Simulation summary

HSE06 gives PdPt2Ca3Sr (#160) (ordered R3m structure with 50% unlike-atom pairs) a theoretical band gap of 0.00 eV.

r²SCAN gives VSiP (#129) an atomic volume of 13.2 Å^3/atom.

PBEsol predicts that SnAg2CaS4 (#23) (remark: doubtful: the gap is so narrow that the bands may be crossed or inverted) has a theoretical band gap of 0.04 eV.

LDA gives Ti3MgN (#221) a bulk modulus of 159 GPa.

HSE06 predicts that Ag3PdSc4 (#123) has a theoretical band gap of 0.00 eV.

r2SCAN+SOC gives ScPTe (#129) an E_f of -1.09 eV per atom.

PET-OMat-S (machine-learned potential) gives Hg4PbMg2Te7 (#160) an atomic volume of 37.7 Å^3/atom.

PET-MAD-S 1.6+D3(BJ) (machine-learned potential) predicts that Al2Se5 (#12) has a lowest Γ-point phonon frequency excluding acoustic modes (imaginary reported as negative) of -65.82 cm^-1.

r²SCAN gives Mg4STe3 (#156) a harmonic mean of the directional hole effective masses of 0.572 mₑ, a polycrystalline shear modulus in the Voigt-Reuss-Hill approximation of 14.31 GPa, a Hill Young's modulus E_H of 38.47 GPa, an elastic stiffness constant C11 of 61.23 GPa and an elastic stiffness constant C12 of 32.35 GPa.

r²SCAN gives Au2InSb (#6) an atomic volume of 22.1 Å^3/atom.

AM05 predicts that rock-salt HgO (Fm-3m) (at 12 GPa) has an atomic volume of 13.2 Å^3/atom. Experiment gives HgO (Imm2) at ambient pressure a volume of 16.13 Å³/atom (diffraction).

r²SCAN predicts that WAs2 (#12) (+1.6% biaxial strain parallel to (001)) has an atomic volume of 17.4 Å^3/atom.

optB88-vdW predicts that NiMn5 (#38) (ε = +3% along [010], all other strain components zero) has an electronic DOS in a window of about ±0.2 eV centered on the Fermi energy of 1.385 states/eV per atom.

SevenNet-l3i5 (machine-learned potential) gives Ni3PdFe3Co (#44) an atomic volume of 12.0 Å^3/atom.

LDA gives a sheet of PtSeTe (remark: doubtful) an electronic DOS in a window of about ±0.2 eV centered on the Fermi energy of 0.487 states/eV per atom.

HSE06 predicts that H2Ca2O3 (#164) has an electron effective mass m* of 0.50 mₑ.

r²SCAN predicts that Ta11NbCr4 (Pm-3m) has a lattice parameter a of 6.398 angstrom, a mass density of 14.53 g cm⁻³, a nearest-neighbor distance averaged over all atoms of 2.767 angstrom, a shortest center-to-vertex distance in the Nb coordination polyhedron of 2.763 angstrom and a maximum first-shell Nb–neighbour separation r_max of 2.763 angstrom.

r²SCAN predicts that Ga3In4P3As4 (#160) (pressure: 4.5 GPa) has a lattice parameter a of 4.040 angstrom, a c of 69.67 angstrom, a mass density of 5.368 g cm⁻³ and a nearest-neighbor distance averaged over all atoms of 2.434 angstrom.

HSE06 gives PbRb2Te2 (#72) (biaxially strained by +1.5% in the (001) plane, cell otherwise fixed) a theoretical band gap of 1.92 eV.

vdW-DF-C09 gives K2Ge2Se5 (#14) (remark: doubtful) a harmonic mean of the directional hole effective masses of 2.176 mₑ.

r²SCAN gives GaFeRuCr (#216) a magnetization M of 0.78 Bohr magnetons per atom.

r²SCAN predicts that Ga2NiCu3Au2 (#38) has an atomic volume of 13.7 Å^3/atom.

PBEsol predicts that RbMg4Sb3 (P4/mmm) (remark: doubtful) has a static dielectric constant of 16.0.

PBEsol predicts that CoCr (#62) (pressure: 10 GPa) has an atomic volume of 10.2 Å^3/atom.

MACE-MPA-0 (machine-learned potential) gives AuNaTe2 (#12) (remark: doubtful: it relaxed to a cell whose proportions differ from the given one's by over 8%) a polycrystalline shear modulus in the Voigt-Reuss-Hill approximation of 6.50 GPa, a Hill Young's modulus E_H of 17.70 GPa, a Poisson's ratio ν_H in the Hill approximation of 0.362, an isotropic aggregate V_P of 2.273 km s⁻¹, a transverse sound velocity v_t of the polycrystalline aggregate of 1.057 km s⁻¹ and a Θ_D (elastic) of 109.5 K.

r²SCAN predicts that Co2RhTa (#123) (-2% biaxial strain parallel to (100)) has an electronic DOS in a window of about ±0.2 eV centered on the Fermi energy of 0.688 states/eV per atom, an average electron speed at the Fermi level of 3.420 10⁵ m/s, a strain energy per atom of 14.62 meV atom⁻¹ and a mean biaxial stress (tension positive) of -9.246 GPa.

r²SCAN gives SnIn2ZnSb4 (#42) a lattice parameter a of 9.101 angstrom, a length of lattice vector b of 9.107 angstrom, a c of 12.89 angstrom, a mass density of 5.598 g cm⁻³ and a nearest-neighbor distance averaged over all atoms of 2.726 angstrom.

HISS+SOC predicts that YGaPbSi (P4/mmm) (remark: doubtful: the k-mesh, or the interpolation on it, may be too coarse) has an electronic DOS in a window of about ±0.2 eV centered on the Fermi energy of 0.336 states/eV per atom.

MACE-MPA-0 (machine-learned potential) predicts that PbHgBeSe4 (#39) has an E_f of -0.28 eV per atom.

r²SCAN gives Mo5Cr2 (#12) a Θ_D (elastic) of 479.1 K.

PET-MAD-S 1.6 (machine-learned potential) gives VNbAl2O8 (#51) an atomic volume of 11.5 Å^3/atom.

r2SCAN+rVV10 gives C3H5I5NNb (#33) an atomic volume of 23.6 Å^3/atom.